Computed values

* Bi2Sb4S3Te6 (Cm), sheet, 2 layers: HSE06+D3 theoretical band gap 0.80 eV
* InAlPSb (#9): evGW0@r2SCAN theoretical band gap 1.73 eV
* (010)-oriented BeZnSe2 surface (#26), 13.2 Å thick film: DFT (LDA) theoretical band gap 2.19 eV
* TaSn2 (Fddd): MGGAC theoretical band gap 0.00 eV
* (100)-oriented Mg2AgGaSe4 surface (#121), 11.9 Å thick film: hybrid DFT (HSE06) theoretical band gap 1.90 eV
* RbLi2BrCl2 (Immm): MS1 theoretical band gap 5.86 eV
* ZnGeN2 (zinc germanium nitride) (#160), (11-20)-oriented surface, 9.6 Å thick film: DFT-PBEsol theoretical band gap 0.29 eV; vs expt.: bulk ZnGeN2 (Pna21): band gap 3.4 eV (direct)
* (010)-oriented Au2SnBi2 surface (#11), 6.5 Å thick film: hybrid DFT (HSE06) theoretical band gap 0.00 eV
* LaTaGe (P4/nmm), (100) surface, 6.1 Å film: HSEsol theoretical band gap 0.00 eV
* (100)-oriented Mg4RhCu surface (#97), 6.3 Å thick film: DFT-PBEsol theoretical band gap 0.00 eV
* (100)-oriented Al5PAsSb3 surface (#44), 8.4 Å thick film: hybrid DFT (HSE06) theoretical band gap 1.21 eV
* GeTe (germanium monotelluride) (#83), (110)-oriented surface, 13.8 Å thick film: HISS theoretical band gap 0.29 eV; vs expt.: bulk GeTe (distorted rock salt, R3m): band gap 0.6 eV
* (010)-oriented Hf3Mo2Pd surface (#65), 20.6 Å thick film: DFT (r2SCAN) theoretical band gap 0.00 eV
* (100)-oriented MoNiSi surface (#62), 11.9 Å thick film: r2SCAN+rVV10 theoretical band gap 0.00 eV
* (001)-oriented Mo2IrNiGe2 surface (#115), 6.3 Å thick film: DFT (r2SCAN) theoretical band gap 0.00 eV
* Sn3Pt2S10 (#12), atomically thin sheet, thickness 1 layer: HISS theoretical band gap 2.93 eV
* Ta2Mn3Ni (#166): DFT (r2SCAN) theoretical band gap 0.00 eV
* (11-20)-oriented TiNb2N3 surface (#187), 8.7 Å thick film: BEEF-vdW theoretical band gap 0.00 eV
* (100)-oriented BaPt2Al2 surface (#129), 4.4 Å thick film: hybrid DFT (HSE06) theoretical band gap 0.00 eV
* Cd2SiO4 (cadmium orthosilicate) (#70), (001)-oriented surface, 14.8 Å thick film: hybrid DFT (HSE06) theoretical band gap 2.92 eV
* Pt2PdIn4, (10-11)-oriented slab, about 7 Å thick, orientation given in the ordered crystal's axes, with gallium in place of the outermost indium: r2SCAN-L theoretical band gap 0.00 eV
* (010)-oriented MgLa2Co2 surface (#71), 8.6 Å thick film: hybrid DFT (HSE06) theoretical band gap 0.00 eV
* NiAl5 (#123): DFT (r2SCAN) theoretical band gap 0.00 eV
* (001)-oriented scheelite-type rubidium perrhenate surface, 16.2 Å thick film: AM05 theoretical band gap 4.19 eV